Simulation summary

Y3C in R-3c; PET-OMAD-S (machine-learned potential); volume: 24.0 Å³/atom
ScTi2B6 in P6/mmm; PET-OMat-S (machine-learned potential); volume: 9.0 Å³/atom
Pt2CuLi in Pmmm; HSE; volume: 13.6 Å³/atom
GaB2N3 in P3m1; MACE-MPA-0 (machine-learned potential); volume: 7.6 Å³/atom
Cs3BO3 in P63/m; r²SCAN+D3(BJ); volume: 28.7 Å³/atom
Mg3BeS4 in R-3m; r²SCAN; volume: 16.3 Å³/atom
ScAl3N4 in Amm2; HISS; volume: 11.6 Å³/atom
La3YSc4Sb4 in I4mm; GGA-PBEsol; volume: 26.9 Å³/atom
InB4P5 in R3m; r²SCAN+SOC; volume: 14.3 Å³/atom
Ti2PdAu in Fm-3m; WC; volume: 16.1 Å³/atom
wurtzite CdO in P63mc, under uniaxial strain of +2% in the [1-100] direction; MACE-MPA-0 (machine-learned potential); volume: 17.1 Å³/atom; vs lab value: unstrained CdO (Fm-3m): volume 12.95 Å³/atom (diffraction)
Ir2B3 in P63/mmc; LAK; volume: 10.3 Å³/atom
ZnCuP in P-62m; LDA; volume: 13.4 Å³/atom
B2 RuAl in Pm-3m; GGA-PBEsol; volume: 13.2 Å³/atom; vs lab value: volume 13.39 Å³/atom (diffraction)
YInSe2 in R-3m; GGA-PBEsol (remark: doubtful: it relaxed to a cell whose proportions differ from the given one's by over 8%); volume: 27.1 Å³/atom
Be2ZnHgS4 in P-42m, +0.5% biaxial strain in the (001) plane; GGA-PBEsol; volume: 17.9 Å³/atom